Computed values

Within DFT-PBEsol, SrBa2F6 (P-3m1) (remark: doubtful) is found to have an orientationally averaged effective hole mass (harmonic average) of 5.669 m_e.

Within DFT-PBE, GeSi2N4 (Cc) (-1% biaxial strain parallel to (001)) is found to have a maximum distance from Ge to its first-shell neighbors of 1.853 Å and a lattice strain Δd/d0 of the (001) planes of 0.583 %.

In the lab, Ga2O3 (R-3c) shows a = 4.982, c = 13.433 Å (powder) and a density of 6.44 g/cm³ (alpha). corundum-type Ga2O3 was studied in DFT-PBEsol, where its a-axis length equals 5.005 Å, its cell parameter along the c axis equals 13.45 Å, its density ρ equals 6.400 g/cm^3, its mean nearest-neighbour distance equals 1.932 Å, its d_min(O–first shell) equals 1.932 Å and its maximum distance from O to its first-shell neighbors equals 2.078 Å.

Within DFT-PBE, Mo3Ni (Pm-3m) (remark: without LO-TO splitting) is found to have a highest-frequency Γ mode without LO–TO splitting of 256 1/cm.

Hg3Zn2Se2Te3 (R3m) was studied in DFT-PBE, where its min. optical phonon freq. at Γ (imag. as negative) equals 16.62 1/cm.

Within DFT-r2SCAN, BaAlSn (P-6m2) is found to have an elastic-constant Debye temperature TD of 260.4 K.

When unstrained Cd0.5Zn0.5Se (alloy, F-43m) is measured, the band gap is 2.1 eV (experimental value quoted from Adachi's 2009 compilation). Within HSE06@PBE, ordered Cd0.5Zn0.5Se (R3m) (+3% biaxial strain parallel to (0001)) is found to have a calculated Eg^dir of 1.488 eV.

Within DFT-PBE, Ti4N4SO (Cm) ([100]–[010] shear strain: +1.5%) is found to have an energy difference ΔE with respect to the unstrained lattice of 0.247 meV/atom and a shear stress component of 0.309 GPa.